Computed values

[r²SCAN] monoclinic Tl6ClBr5 (C2/m, monoclinic): formation energy per atom = -1.08 eV/atom
[PBE+D2] CdCl2 (P-4m2) (remark: doubtful: it includes the strain energy of another functional's geometry): formation energy per atom = -1.03 eV/atom; vs experimental value: CdCl2 (R-3m): formation enthalpy = -92.149 kcal/mol, or -1.332 eV/atom (298 K)
[GGA-PBEsol] Zr4CN3 (Cmmm) (remark: doubtful): formation energy per atom = -1.74 eV/atom
[GGA-PBEsol] orthorhombic Li4SnSiAs4 (Amm2, orthorhombic): formation energy per atom = -0.10 eV/atom
[GGA-PBEsol] Sn2Zn2Se3Te (P4/mmm): formation energy per atom = -0.30 eV/atom
[GGA-PBE] tetragonal TiCo2Al (P4/mmm, tetragonal): formation energy per atom = -0.54 eV/atom; vs experimental value: TiCo2Al (Fm-3m): formation enthalpy = -220 kJ/mol (powder, 298 K, high-temperature direct synthesis calorimetry)
[TPSS] cubic Hf4CN3 (Pm-3m, cubic): formation energy per atom = -1.71 eV/atom
[GGA-PBE] tetragonal PbSn4S5 (I4/mmm, tetragonal): formation energy per atom = -0.44 eV/atom